| Crystal | Space group | Case | Theory | Remark | Result | observed |
|---|---|---|---|---|---|---|
| AsGa3N4 | P3m1, #156 | - | r2SCAN | - | density 5.645 g/cm^3; average distance from each atom to its closest neighbor 1.951 Å; a 3.201 Å; c-axis length 11.27 Å; mean bond length between the As site and its 4 nearest neighbours 2.223 Å | - |
| WMoS4 | - | sheet, -0.75% uniaxial strain in its plane, at right angles to a shortest lattice vector | PBE | - | ΔE vs. the undeformed cell 0.663 meV per atom; uniaxial membrane stress (negative in compression) -0.993 N/m | - |
| F2HY | P4/mmm, #123 | - | PBE | - | average high-frequency dielectric constant 2.325 | - |
| OPSbZn | P4/nmm, #129 | pressurized to 3 GPa | r2SCAN | - | computed band gap E_g 0.00 eV | - |
| body-centered cubic Ta | - | - | PBE+D3(BJ)-ATM+SOC | - | computed band gap E_g 0.00 eV | band gap = 0 eV (a metal, no gap) |
| O4TaY | Cmmm, #65 | - | SevenNet-l3i5 (machine-learned potential) | without LO-TO splitting | ω_max(Γ) 778 cm-1 | O4TaY (C2/c): highest zone-centre phonon = 825 cm⁻¹ (powder, Raman at room temperature) |
| corundum-type O3Ti2 | - | ε_biax = +2% in the (10-10) plane, all other strains zero | PBE | doubtful | DOS within ~0.2 eV of E_F 0.463 states/eV per atom | - |
| KLaZr2O6 | Amm2 | - | LDA | - | orientationally averaged effective hole mass (harmonic average) 1.373 m₀ | - |
| hexagonal-diamond Ge | P6_3/mmc, #194 | - | PBE | doubtful | Hill-averaged shear modulus G_H 42.80 GPa; E_Hill 103.4 GPa; c11 118.6 GPa; c12 29.99 GPa; c13 23.60 GPa; c33 140.1 GPa | Ge (Fd-3m): shear modulus = 54.5 GPa (isotropic aggregate from single-crystal elastic constants), Young's modulus = 128 GPa |
| Ge3Si3P4As2 | - | sheet, +2% biaxial strain in its plane | r2SCAN+D3(BJ) | - | computed smallest valence-to-conduction band gap at the same k-point 2.024 eV | - |
| In2GaAlN4 | Cm | +2% uniaxial strain along [100] | GFN1-xTB (tight binding) | - | ΔE vs. the undeformed cell 1.799 meV per atom; uniaxial stress σ (positive in tension) 1.966 GPa | - |
| AlAsPTl | Pmm2, #25 | - | PBEsol | - | Hill-averaged shear modulus G_H 31.15 GPa; E_Hill 80.29 GPa; Poisson's ratio (Voigt–Reuss–Hill average) 0.289; polycrystalline longitudinal sound velocity 4.306 km s⁻¹; polycrystalline shear wave velocity 2.347 km s⁻¹; Debye characteristic temperature from elastic data 267.4 K | - |
| B2CrFe | Pmc2_1, #26 | - | RPBE | doubtful | formation energy -0.38 eV atom⁻¹ | - |
| Hf2ZrCN2 | C2 | C2 order | PBEsol | - | cell volume per atom 11.8 Å3/atom | - |
| ordered Nb0.5Ta0.5C | P4/mmm, #123 | with the lattice vectors of HfTaC2 | MACE-MPA-0 (machine-learned potential) | without LO-TO splitting | ω_max(Γ) 484 cm-1 | - |
| AlInO3 | I4/mcm, #140 | - | LAK | - | computed smallest valence-to-conduction band gap at the same k-point 1.556 eV | - |
| FeGeMn | P6_3/mmc, #194 | applied [1-100]–[0001] shear of +6.75% | PBEsol | - | DOS within ~0.2 eV of E_F 0.790 states/eV per atom; spin polarisation in the vicinity of the Fermi level 2.31 %; maximum spin magnetic moment on a single atom 2.197 μB; ΔE vs. the undeformed cell 6.510 meV per atom; τ_shear 2.526 GPa | - |
| cubic CaO3V | - | - | vdW-DF | - | DOS within ~0.2 eV of E_F 0.342 states/eV per atom; spin polarisation in the vicinity of the Fermi level 19.73 % | - |
| rocksalt MgO | - | (001) in-plane biaxial strain of +1.6% | PBEsol | - | cell volume per atom 9.5 Å3/atom | unstrained MgO (Fm-3m): volume = 9.34 Å³/atom (296 K, diffraction) |
| NiMoP2 | P63/mmc | -1.2% uniaxial strain along [0001] | PBE | - | a 3.363 Å; c-axis length 11.04 Å; density 6.657 g/cm^3; average distance from each atom to its closest neighbor 2.343 Å; smallest first-neighbour distance of phosphorus 2.302 Å; longest P–X distance (X = first-shell neighbor) 2.467 Å | - |
| AsBrCdSi | P3m1, #156 | - | SevenNet-l3i5 (machine-learned potential) | doubtful: it includes the strain energy of another functional's geometry | formation energy 0.11 eV atom⁻¹ | - |
| zinc-blende HgSe | F-43m | -1.2% biaxial strain in the (111) plane | Stillinger-Weber (force field) | - | cell volume per atom 27.8 Å3/atom | unstrained HgSe (F-43m): volume = 28.15 Å³/atom (diffraction) |
| BaHfO6PbSr | F-43m, #216 | with the lattice vectors of BaSrHfTiO6 | PBE | doubtful | conduction-band effective mass 0.42 m₀ | - |
| AuKS | Cmcm, #63 | - | PBEsol | - | lowest q = 0 optical phonon frequency ν_opt (minus sign if imaginary) 40.86 cm-1; average high-frequency dielectric constant 4.829; n_∞ (orientational average) 2.197 | - |
| Ca3PF3 | Pm-3m | - | PET-MAD-S 1.6 (machine-learned potential) | - | Hill-averaged shear modulus G_H 36.06 GPa; E_Hill 86.12 GPa; c11 108.8 GPa; c12 16.00 GPa; c44 30.43 GPa; Poisson's ratio (Voigt–Reuss–Hill average) 0.194 | - |
| ordered In0.375Ga0.375Al0.25As | P3m1, #156 | (0001) in-plane biaxial strain of -1.2% | PBE | - | computed band gap E_g 0.00 eV | - |
| PbSe3Ti | R3m, #160 | with the lattice vectors of PbTiS3 | LDA | - | DOS within ~0.2 eV of E_F 0.326 states/eV per atom | - |
| CdO | F-43m, #216 | - | PBE | - | bulk modulus 92 GPa | CdO (Fm-3m): bulk modulus = 150 GPa (powder, high-pressure X-ray diffraction) |
| CNZr2 | P4/mmm, #123 | - | PBE | - | cell volume per atom 12.7 Å3/atom | - |
| CoCuMo2 | P4/mmm, #123 | with the lattice vectors of CoCuAl2 | PBEsol | - | DOS within ~0.2 eV of E_F 1.383 states/eV per atom; mean magnitude of the group velocity on the Fermi surface 2.655 10⁵ m/s; spin polarisation in the vicinity of the Fermi level -16.97 %; ω_p ∥ c 4.817 eV; mean ρ_0 × λ over crystal directions 5.457 10⁻¹⁶ Ω m²; product of resistivity and electron mean free path in the ab plane 4.614 10⁻¹⁶ Ω m² | - |
| SnTi6Zn | P-6m2, #187 | - | PET-OMAD-S (machine-learned potential) | - | Hill-averaged shear modulus G_H 64.69 GPa; E_Hill 163.8 GPa; c11 200.1 GPa; c12 80.15 GPa; c13 70.84 GPa; c33 204.9 GPa | - |
| full-Heusler AlFe2Nb | - | - | PBE | - | cell volume per atom 12.9 Å3/atom | - |